Computed values

compound & space group & system & experiment & functional & result \\
\hline
Sn4Cu4Dy3 & Immm, #71 & (011) surface plane & - & RPBE & adsorption energy of N by RPBE 0.07 eV \\
ordered CdSn0.5Si0.5N2 & Pmn2_1, #31 & - & - & HSE06 & computed band gap 1.3 eV \\
GaNb2C MAX phase & - & - & - & r²SCAN+rVV10 & energy of formation -0.6 eV/atom \\
ZnRe4Ti5 & R-3m, #166 & - & - & r2SCAN & shear modulus 74 GPa; Young's modulus 197 GPa \\
LuTe & P6_3/mmc, #194 & - & LuTe (Fm-3m): volume = 26.48 Å³/atom (diffraction) & r²SCAN+rVV10 & volume 27 Å³/atom \\
Ba3SrTi4O12 & I4mm & - & - & r²SCAN+rVV10, without spin-orbit coupling, over all directions & mean electron mass 0.69 m_e \\
Zn3CdMg8Te12 & P1, #1 & - & - & r²SCAN+rVV10 & computed band gap 2.5 eV \\
BaCu2Ge & Pmmn & - & - & r2SCAN & shear modulus 23 GPa; Young's modulus 61 GPa \\